| Crystal | Symmetry | Case | experiment | Theory | Remark | Atomic volume [A^3/atom] |
|---|---|---|---|---|---|---|
| AuTa4C2As | P-6m2 | +0.8% biaxial strain in the (0001) plane | - | DFT (r2SCAN) | - | 14.7 |
| In7N2PAs4 | Imm2 | - | - | optPBE-vdW | - | 25.0 |
| ordered W0.375Mo0.625 | Imm2 | - | - | HISS | - | 15.5 |
| Mg3PN3 | P63/mmc | - | - | r2SCAN-L | - | 12.9 |
| SnCa2SiP4 | I-4 | - | - | DFT (r2SCAN) | - | 24.1 |
| Pt2Ni3B2 | C2/m | at 3 GPa | - | MACE-MPA-0 (machine-learned potential) | - | 10.6 |
| CoUPbBaO6 | I-4m2 | - | - | DFT (r2SCAN) | doubtful | 14.3 |
| Bi2PbTe2Se2 | P2/m | +1.5% uniaxial strain along [100] | - | r2SCAN+rVV10 | - | 32.3 |
| Ag2HfTeO6 | R3 | - | - | DFT (r2SCAN) | - | 13.8 |
| Ge2Sn3C3 | Pm | -0.75% uniaxial strain along [100] | - | PET-OMAD-S (machine-learned potential) | - | 17.5 |
| Co3Ag3Mo2 | Amm2 | - | - | PET-OMat-S (machine-learned potential) | - | 14.8 |
| NiMnZr8 | C2/m | -1.5% uniaxial strain along [010] | - | DFT (r2SCAN) | - | 20.3 |
| Cd4Hg2SeTe5 | Cm | - | - | DFT (PBEsol) | - | 33.3 |
| C9H4Cl3IO | P-1 | at 6 GPa | C9H4Cl3IO (P-1) at ambient pressure: volume = 15.76 Å³/atom (296 K, diffraction) | rVV10 | - | 11.9 |
| Ni2U | Cmcm | - | Ni2U (P63/mmc): volume = 14.69 Å³/atom (diffraction) | SevenNet-0 (machine-learned potential) | - | 15.2 |
| Ag2Te2Se | C2/m | - | - | DFT (r2SCAN) | - | 26.3 |
| Ti3O | R32 | at 6 GPa | Ti3O (P-31c) at ambient pressure: volume = 13.72 Å³/atom (diffraction) | PET-MAD-S 1.6 (machine-learned potential) | - | 13.1 |
| alpha-CsReO4 | I41/amd | - | - | PET-OMat-S (machine-learned potential) | - | 23.2 |
| RuTiSi | Pnma | +2% uniaxial strain along [010] | unstrained RuTiSi (Ima2): volume = 14.16 Å³/atom (diffraction) | HSE12s | - | 14.3 |
| Ti2CoTe4 | C2/m | - | - | N12 | - | 20.6 |
| ordered Sn0.1Ge0.3Si0.6 | I-4m2 | - | - | DFT (r2SCAN) | - | 22.1 |
| C48H26N20 | P-1 | - | volume = 10.90 Å³/atom (200 K, diffraction) | rVV10 | - | 10.6 |
| CoIr2In3 | P-3m1 | - | - | DFT (PBEsol) | - | 16.1 |
| AlH2Br | C2/m | - | - | HSE06+D3 | - | 21.7 |